DFT results

Y2SiIBr (P3m1), gap: HSE06, wavelength: 1310, thickness: 500 / r2SCAN+rVV10 with independent particles and HSE06's gap, where absorption reaches 1 per μm (remark: by direct transitions alone, 0.47 eV above the indirect gap) / E(α = 1 μm⁻¹): 0.87 eV
NH4PI4 (P-1) / r2SCAN+D4 / density ρ: 3.49 g/cm^3 / signed distance to the hull of all other phases (positive above): 38 meV/atom
K4ZnAs2 (R-3m) / DFT-r2SCAN / ΔEf: -0.59 eV per atom
PbB2O3F2 (Pc) / r2SCAN+rVV10 / magnetic moment per atom: 0.00 μ_B/atom
FeOsO4 (P2/c) / DFT-r2SCAN / density ρ: 8.24 g/cm^3 / cohesive energy (E_coh): 5.38 eV per atom / N(EF): 0.03 per eV per atom
K4SeS2 (R-3m) / r2SCAN+rVV10 / calculated electronic band gap: 2.25 eV
TiNi5 (P6/mmm) / DFT-PBE / largest local moment: 0.28 μ_B / net magnetization: 0.17 T / spin polarization ratio at the Fermi energy (absolute value): 25 % / ferromagnetic stabilization energy relative to the lowest competing magnetic order: 2.8 meV per magnetic atom
rock-salt barium monoxide / r2SCAN+rVV10 / density ρ: 6.06 g/cm^3 / signed distance to the hull of all other phases (positive above): -513 meV/atom / cohesive energy (E_coh): 5.37 eV per atom; vs measured: density = 5.992 g/cm³, cohesive energy = 5.12 eV per atom (atomization enthalpy at 298 K, from measured heats, thermochemical cycle)
DyIrCuGe2 (P4/nmm) / DFT-PBE / bulk modulus B0: 123 GPa
YFe4Ge2 (P42/mnm) / DFT-r2SCAN / ΔEf: -0.27 eV per atom
Y2BiAs (R-3m), compare: mixture / LDA against the same mixture / LDA energy relative to the mixture of competing phases: 23 meV/atom
GaGe2IBr6 (P-1) / r2SCAN+D4 / calculated smallest valence-to-conduction band separation at the same k-point: 2.80 eV
GdPt2 (Fd-3m) / DFT-r2SCAN / magnetic moment per atom: 2.38 μ_B/atom; vs measured: saturation moment per atom = 2.26 μB
barium metaniobate (P63/mcm) / DFT-HSE06 / calculated electronic band gap: 4.90 eV; vs measured: BaNb2O6 (C2221): band gap = 3.84 eV (powder, diffuse reflectance)
Mn4NF5 (P1) / r2SCAN+U / largest local moment: 4.04 μ_B / net magnetization: 0.00 T / ferromagnetic stabilization energy relative to the lowest competing magnetic order: -75 meV per magnetic atom
YAuH2 (P3m1) / DFT-PBE / density ρ: 8.20 g/cm^3 / signed distance to the hull of all other phases (positive above): 166 meV/atom / cohesive energy (E_coh): 3.43 eV per atom / N(EF): 0.04 per eV per atom